Simulation summary

trigonal Mg₄O₆SnZn in P3̄m1, No. 164 was studied in r2SCAN meta-GGA, where its formation energy equals -2.35 eV per atom.

hexagonal Co₂NbRu₃ in P6̄m2, No. 187 was studied in rMS-RPBEl, where its formation energy equals 0.19 eV per atom.

Within WC, orthorhombic Al₂As₂Ga₂PSb in Fmm2, No. 42 is found to have a formation energy of -0.33 eV per atom.

orthorhombic ClI₂Rb₃ in Cmcm, No. 63 was studied in PET-OMAD-S (machine-learned potential), where its formation energy equals -1.69 eV per atom.

Within r2SCAN meta-GGA, orthorhombic N₄Nb₂TaV in Pmm2, No. 25 is found to have a formation energy of -1.30 eV per atom.

Within N12, orthorhombic AgAl₃Au₅Zr₃ in Imm2, No. 44 is found to have a formation energy of -0.45 eV per atom.

Within DFT (PBEsol), K2Ca2BiAs in P4mm is found to have a formation energy of -0.77 eV per atom.

Within HSE06 hybrid DFT, Sr2BiSbO6 in C2/m is found to have a formation energy of -2.03 eV per atom.

rhombohedral AsRbSn in R3m, No. 160 was studied in RPA@r2SCAN, where its formation energy equals -0.45 eV per atom.

Within MS1, tetragonal Al₃MnRh₂ in P4/mmm, No. 123 is found to have a formation energy of -0.90 eV per atom.

Within SCAN+rVV10, monoclinic F₄K₂O₂W in C2/m, No. 12 is found to have a formation energy of -2.75 eV per atom.

rhombohedral Ca₂ISb in R3̄m, No. 166 was studied in DFT-LDA, where its formation energy equals -1.46 eV per atom.

permingeatite (Cu₃SbSe₄) was studied in HSE06 hybrid DFT, where its formation energy equals -0.28 eV per atom. Experimentally, it has a formation enthalpy of -178 kJ/mol (at 298 K, by electromotive force measurements).

orthorhombic AlIrTa in Imma, No. 74 was studied in r2SCAN+rVV10, where its formation energy equals -0.64 eV per atom.

Within DFT (PBEsol), Al3GaGeSb2Te in Cm is found to have a formation energy of -0.13 eV per atom.

InGaAsP in I212121 was studied in WC, where its formation energy equals -0.27 eV per atom.

rhombohedral Cs₂N₂Te in R3̄m, No. 166 was studied in r2SCAN meta-GGA, where its formation energy equals -0.77 eV per atom.

monoclinic CdSn₃Sr₂ in Cm, No. 8 was studied in MACE-MPA-0 (machine-learned potential), where its formation energy equals -0.50 eV per atom.

Within PET-OMAD-S (machine-learned potential), AuCd-type MoPt is found to have a formation energy of -0.36 eV per atom.

Ga2SnI6 in R3 was studied in r2SCAN meta-GGA (remark: doubtful: it includes the strain energy of another functional's geometry), where its formation energy equals -0.73 eV per atom.

tetragonal Al₃Ir₂Rh in P4/mmm, No. 123 was studied in DFT-LDA, where its formation energy equals -1.02 eV per atom.

tetragonal Ba₂CaRuSe₆ in I4/m, No. 87 was studied in DFT (PBEsol), where its formation energy equals -1.12 eV per atom.

Ba4Zn in I4/mmm was studied in HSE06 hybrid DFT, where its formation energy equals -0.05 eV per atom.

orthorhombic Al₂TaW in Cmmm, No. 65 was studied in MS1, where its formation energy equals -0.06 eV per atom.